First-principles data

Ba2CdH6 [Fm-3m] | DFT-PBEsol | minimum optical phonon frequency ω$_{min}$ at the Γ point (imaginary modes negative) 98.61 cm⁻¹ | orientationally averaged electronic relative permittivity ε$_r$,∞ 6.117 | directionally averaged long-wavelength refractive index 2.473 | n$_e$ − n$_o$ 0.000
In$_3$GaAs$_4$ [P$\bar{4}$m2], biaxially strained by +1.5% in the (110) plane | DFT (r2SCAN) | minimum optical phonon frequency ω$_{min}$ at the Γ point (imaginary modes negative) 49.35 cm⁻¹
Lu$_2$O$_2$Te [P$\bar{3}$m1], biaxially strained by +0.5% in the (10$\bar{1}$0) plane | hybrid DFT (HSE06) | minimum optical phonon frequency ω$_{min}$ at the Γ point (imaginary modes negative) 97.94 cm⁻¹
Cu2GeSiAs4 [I-42m] | DFT-PBEsol | minimum optical phonon frequency ω$_{min}$ at the Γ point (imaginary modes negative) 79.19 cm⁻¹
V$_3$S$_2$ [I4/mmm] | rVV10 | minimum optical phonon frequency ω$_{min}$ at the Γ point (imaginary modes negative) 80.62 cm⁻¹
anatase TiO$_2$ [I4$_1$/amd], shear strain of +1.5% between the [100] and [001] directions | DFT (r2SCAN) | minimum optical phonon frequency ω$_{min}$ at the Γ point (imaginary modes negative) 138.2 cm⁻¹ | lattice thermal conductivity perpendicular to the c axis at 300 K 11.29 W/mK; vs measured: TiO2 (I41/amd): thermal conductivity = 13.9 W/(m K) (film, 345 nm, in the basal plane, 295 K, beam-offset time-domain thermoreflectance)
In3AlNAs3 [Pmm2], at 2 GPa | PET-OMat-S (machine-learned potential) | minimum optical phonon frequency ω$_{min}$ at the Γ point (imaginary modes negative) 34.50 cm⁻¹
MgScZr [I4mm] | PET-MAD-S 1.6 (machine-learned potential) | minimum optical phonon frequency ω$_{min}$ at the Γ point (imaginary modes negative) 167.8 cm⁻¹
Pd3Se2 [R32], at 2.5 GPa | DFT-PBEsol | minimum optical phonon frequency ω$_{min}$ at the Γ point (imaginary modes negative) 125.0 cm⁻¹
YZr$_2$Rh [P4mm] | MACE-MPA-0 (machine-learned potential) | minimum optical phonon frequency ω$_{min}$ at the Γ point (imaginary modes negative) 78.27 cm⁻¹
LiNbO3-type MgTiO3 [R3c], -0.5% uniaxial strain along [0001] | DFT (r2SCAN) | minimum optical phonon frequency ω$_{min}$ at the Γ point (imaginary modes negative) 254.0 cm⁻¹ | κ$_l$,avg (300 K) 13.24 W/mK | lattice thermal conductivity perpendicular to the c axis at 300 K 13.31 W/mK | c-axis component of the lattice thermal conductivity tensor at 300 K 13.09 W/mK | Tr(κ$_L$)/3 at 300 K with zero isotopic mass variance 13.40 W/mK; vs measured: unstrained MgTiO3 (R-3): thermal conductivity = 6.7 W/(m K) (ceramic, 298 K, 1.7% porosity), thermal conductivity = 7.53 W/(m K) (commercial dielectric ceramic grade)
TiSiO4 [I41/a] | DFT-PBEsol | minimum optical phonon frequency ω$_{min}$ at the Γ point (imaginary modes negative) 225.4 cm⁻¹ | orientationally averaged electronic relative permittivity ε$_r$,∞ 6.194 | directionally averaged long-wavelength refractive index 2.489 | n$_e$ − n$_o$ -0.040
HfSiO$_4$ [I4$_1$/amd], under an applied pressure of 15 GPa | DFT-PBEsol | minimum optical phonon frequency ω$_{min}$ at the Γ point (imaginary modes negative) 63.74 cm⁻¹ | κ$_l$,avg (300 K) 22.21 W/mK | lattice thermal conductivity perpendicular to the c axis at 300 K 23.03 W/mK | c-axis component of the lattice thermal conductivity tensor at 300 K 20.58 W/mK | Tr(κ$_L$)/3 at 300 K with zero isotopic mass variance 22.35 W/mK; vs measured: HfSiO4 (I41/amd) at ambient pressure: thermal conductivity = 11 W/(m K) (polycrystal, 295 K)
In4NP2As [P-4m2] | DFT-PBEsol | minimum optical phonon frequency ω$_{min}$ at the Γ point (imaginary modes negative) 44.75 cm⁻¹ | κ$_l$,avg (300 K) 15.85 W/mK | lattice thermal conductivity perpendicular to the c axis at 300 K 17.32 W/mK | c-axis component of the lattice thermal conductivity tensor at 300 K 12.90 W/mK | Tr(κ$_L$)/3 at 300 K with zero isotopic mass variance 15.87 W/mK
Ag4CuSi [P4/mmm] | PET-OMat-S (machine-learned potential) | minimum optical phonon frequency ω$_{min}$ at the Γ point (imaginary modes negative) 69.73 cm⁻¹
Mg2AsN3 [Cmc21] | DFT (LDA) | minimum optical phonon frequency ω$_{min}$ at the Γ point (imaginary modes negative) 183.0 cm⁻¹